HfZr3O8 in Pmm2, +1.6% biaxial strain in the (100) plane
functional: r2SCAN
a: 3.550 Å
lattice constant b: 7.298 Å
c: 5.295 Å
density ρ: 7.022 g cm⁻³
average nearest-neighbor distance ⟨dNN⟩: 2.061 Å
shortest bond length from Hf to its first coordination sphere: 2.043 Å

Ba4O10Ti3 in Cmce, No. 64, at 9 GPa
functional: r2SCAN
a: 5.566 Å
lattice constant b: 5.566 Å
c: 28.75 Å
density ρ: 6.359 g cm⁻³
average nearest-neighbor distance ⟨dNN⟩: 2.133 Å
shortest bond length from Ba to its first coordination sphere: 2.642 Å

I2K2Na2O in I4/mmm, No. 139
functional: PBEsol
a: 5.212 Å
c: 15.51 Å
density ρ: 3.105 g cm⁻³
average nearest-neighbor distance ⟨dNN⟩: 2.584 Å
shortest bond length from Na to its first coordination sphere: 2.228 Å
distance from Na to its farthest first-shell neighbor: 2.228 Å

GeN8Si5 in Pm, No. 6, +2.25% biaxial strain in the (001) plane
functional: PBEsol
a: 7.851 Å
lattice constant b: 3.005 Å
c: 7.647 Å
density ρ: 3.483 g cm⁻³
average nearest-neighbor distance ⟨dNN⟩: 1.751 Å
shortest bond length from N to its first coordination sphere: 1.722 Å

Mn3AsF12 in Im-3m
functional: PBE+U
a: 8.026 Å

In2AlP2As in P3m1, at 2 GPa
functional: PBE
a: 4.120 Å
c: 10.07 Å
density ρ: 4.413 g cm⁻³
average nearest-neighbor distance ⟨dNN⟩: 2.470 Å
shortest bond length from Al to its first coordination sphere: 2.353 Å
distance from Al to its farthest first-shell neighbor: 2.496 Å

M'-O4TaY, at 15 GPa
functional: PBE
a: 5.043 Å
lattice constant b: 5.279 Å
c: 5.215 Å
density ρ: 8.030 g cm⁻³
average nearest-neighbor distance ⟨dNN⟩: 1.964 Å
shortest bond length from Ta to its first coordination sphere: 1.868 Å
observed: O4TaY (M' monoclinic, P2/c): density = 7.55 g/cm³ (lightly doped phosphor); O4TaY (P2/c): a = 5.109, c = 5.296 Å (powder, synchrotron X-ray diffraction, on the paper's own axes)

Au2P2Pb in Cmcm, No. 63
functional: PBE
a: 3.306 Å
lattice constant b: 11.54 Å
c: 11.34 Å
density ρ: 10.18 g cm⁻³
average nearest-neighbor distance ⟨dNN⟩: 2.424 Å
observed: a = 3.236, b = 11.371, c = 11.218 Å (X-ray diffraction, on the paper's own axes)

AgCsO in I4/mmm, No. 139
functional: PBEsol
a: 10.13 Å
c: 6.146 Å
density ρ: 5.406 g cm⁻³
average nearest-neighbor distance ⟨dNN⟩: 2.338 Å
shortest bond length from Cs to its first coordination sphere: 2.945 Å
distance from Cs to its farthest first-shell neighbor: 3.081 Å
observed: a = 10.243, c = 6.168 Å (diffraction); AgCsO (KAgO type, I-4): density = 5.1 g/cm³ (directly measured density)

Mo3S6Se2Ta in Imm2, No. 44, -1% uniaxial strain along [100]
functional: PBE+D3(BJ)
a: 3.193 Å
lattice constant b: 24.29 Å
c: 5.594 Å
density ρ: 6.270 g cm⁻³
average nearest-neighbor distance ⟨dNN⟩: 2.428 Å
shortest bond length from S to its first coordination sphere: 2.395 Å

ScIn2GaO6 in R3, +1.2% biaxial strain in the (0001) plane
functional: PBE
a: 5.446 Å
c: 14.25 Å
density ρ: 5.993 g cm⁻³
average nearest-neighbor distance ⟨dNN⟩: 2.063 Å
shortest bond length from Ga to its first coordination sphere: 1.999 Å
distance from Ga to its farthest first-shell neighbor: 2.133 Å

BiS4SbSn in I-4m2, No. 119, at 3 GPa
functional: PBE
a: 5.582 Å
c: 11.04 Å
density ρ: 5.577 g cm⁻³
average nearest-neighbor distance ⟨dNN⟩: 2.750 Å
shortest bond length from S to its first coordination sphere: 2.696 Å
distance from S to its farthest first-shell neighbor: 2.824 Å

Co2GeSi in P4/mmm, No. 123, at 8 GPa
functional: PBE
a: 2.724 Å
c: 6.040 Å
density ρ: 8.096 g cm⁻³
average nearest-neighbor distance ⟨dNN⟩: 2.403 Å
average distance from the Co site to its 14 nearest neighbors: 2.610 Å

CHfN2Zr2 in C2, No. 5, +3.6% uniaxial strain along [010]
functional: PBE
a: 5.609 Å
lattice constant b: 10.15 Å
c: 5.608 Å
density ρ: 8.851 g cm⁻³
average nearest-neighbor distance ⟨dNN⟩: 2.282 Å
shortest bond length from N to its first coordination sphere: 2.265 Å

CdO2Sn in P4mm, No. 99, at 2 GPa
functional: r2SCAN+D3(BJ)
a: 3.861 Å
c: 4.258 Å
density ρ: 6.882 g cm⁻³
average nearest-neighbor distance ⟨dNN⟩: 2.175 Å
shortest bond length from Sn to its first coordination sphere: 2.155 Å
distance from Sn to its farthest first-shell neighbor: 2.155 Å

Ba3O9TaTi2 in P4/mmm, No. 123, +3% uniaxial strain along [110]
functional: PBE
a: 4.116 Å
c: 12.19 Å
density ρ: 6.703 g cm⁻³
average nearest-neighbor distance ⟨dNN⟩: 2.178 Å
shortest bond length from Ti to its first coordination sphere: 1.960 Å
distance from Ti to its farthest first-shell neighbor: 2.138 Å

Co8NbTi2W in Pmm2, No. 25, +1% biaxial strain in the (010) plane
functional: PBEsol
a: 4.689 Å
lattice constant b: 4.609 Å
c: 6.637 Å
density ρ: 9.771 g cm⁻³
average nearest-neighbor distance ⟨dNN⟩: 2.442 Å
shortest bond length from W to its first coordination sphere: 2.712 Å

HfPtSi in Pnma, No. 62, +1% biaxial strain in the (001) plane
functional: PBEsol
a: 6.590 Å
lattice constant b: 3.904 Å
c: 7.441 Å
density ρ: 13.94 g cm⁻³
average nearest-neighbor distance ⟨dNN⟩: 2.547 Å
shortest bond length from Hf to its first coordination sphere: 2.725 Å
observed: HfPtSi (Pnma): a = 6.549, b = 3.883, c = 7.506 Å (diffraction, on the paper's own axes)

N3Ti2Zr in P-3m1, No. 164, +1.5% uniaxial strain along [0001]
functional: PBE
a: 3.078 Å
c: 7.679 Å
density ρ: 6.035 g cm⁻³
average nearest-neighbor distance ⟨dNN⟩: 2.170 Å
shortest bond length from N to its first coordination sphere: 2.149 Å
distance from N to its farthest first-shell neighbor: 2.268 Å

NbNiSi4 in F222, No. 22, at 2 GPa
functional: PBE
a: 4.591 Å
lattice constant b: 8.028 Å
c: 8.928 Å
density ρ: 5.328 g cm⁻³
average nearest-neighbor distance ⟨dNN⟩: 2.591 Å
shortest bond length from Si to its first coordination sphere: 2.584 Å

CrMn2Si6 in C222, No. 21
functional: PBE
a: 4.373 Å
lattice constant b: 7.607 Å
c: 12.79 Å

NiPd2RuSi4 in Pm, No. 6
functional: PBEsol
a: 5.597 Å
lattice constant b: 3.123 Å
c: 6.175 Å
density ρ: 7.460 g cm⁻³
average nearest-neighbor distance ⟨dNN⟩: 2.370 Å
cell angle beta (conventional cell): 90.48 degrees

Cd5HgS3Te3 in P3m1, No. 156
functional: r2SCAN
a: 4.405 Å
c: 21.62 Å
density ρ: 5.675 g cm⁻³
average nearest-neighbor distance ⟨dNN⟩: 2.645 Å

AlBN2 in R3m, -2% biaxial strain in the (0001) plane
functional: PBEsol
a: 2.790 Å
c: 14.10 Å
density ρ: 3.450 g cm⁻³
average nearest-neighbor distance ⟨dNN⟩: 1.630 Å
shortest bond length from B to its first coordination sphere: 1.519 Å
distance from B to its farthest first-shell neighbor: 1.519 Å